SCAN0 run on Ca3SiO (Imma), -1% biaxial strain in the (001) plane finished: calculated lowest direct band-gap energy E_dir = 1.240 eV; vs observed: unstrained Ca3SiO (Imma): band gap = 0.87 eV (powder, diffuse reflectance)
r2SCAN run on Y2AlN3 (Immm), +0.8% biaxial strain in the (010) plane finished: calculated lowest direct band-gap energy E_dir = 1.597 eV
r2SCAN+D3(BJ)+SOC run on HfGeO4 (I41/a), +1.2% uniaxial strain along [100] finished: calculated lowest direct band-gap energy E_dir = 5.048 eV
r2SCAN run on In2Ga2AlAs5 (I-4m2) finished: calculated lowest direct band-gap energy E_dir = 0.751 eV
HSE06 run on ordered In0.75Ga0.25Se (Cmcm) finished: calculated lowest direct band-gap energy E_dir = 1.008 eV
HISS run on MgHg3SeTe3 (R3m), biaxially strained by -0.8% in the (0001) plane finished: calculated lowest direct band-gap energy E_dir = 0.487 eV, total energy per atom referenced to zero strain = 1.097 meV/atom, half-trace of the in-plane stress tensor (compression negative) = -0.676 GPa
GW (G₀W₀@HSE06) run on PtHgS2 (P3m1) finished: calculated lowest direct band-gap energy E_dir = 1.980 eV
HSE06+D3 run on H2Sb2ZrO6 (P-3m1) finished: calculated lowest direct band-gap energy E_dir = 4.965 eV
WC run on HgZn4S3Se2 (R3m) finished: calculated lowest direct band-gap energy E_dir = 0.270 eV
evGW0@PBEsol run on ScAuO2 (R-3m) finished: calculated lowest direct band-gap energy E_dir = 3.268 eV
HSE06 run on ordered ZnSe0.75Te0.25 (Pmm2) finished: calculated lowest direct band-gap energy E_dir = 2.197 eV
PBEsol run on CdMg2Se2Te (Cmc21) finished: calculated lowest direct band-gap energy E_dir = 1.781 eV
r2SCAN run on SrNiF6 (R-3m), at 8 GPa finished: calculated lowest direct band-gap energy E_dir = 2.159 eV
SCAN+rVV10 run on zinc blende CdSe, biaxially strained by +1.2% in the (110) plane finished: calculated lowest direct band-gap energy E_dir = 0.817 eV; vs observed: unstrained CdSe (zincblende, F-43m): band gap = 1.7 eV (300 K)
r2SCAN run on Cu2GaAlO4 (P-3m1), at 4 GPa finished: calculated lowest direct band-gap energy E_dir = 2.720 eV
RS-DDH run on AgAu2TeSe3I (Cm), +3% strain along the [001] axis, no transverse cell relaxation finished: calculated lowest direct band-gap energy E_dir = 1.364 eV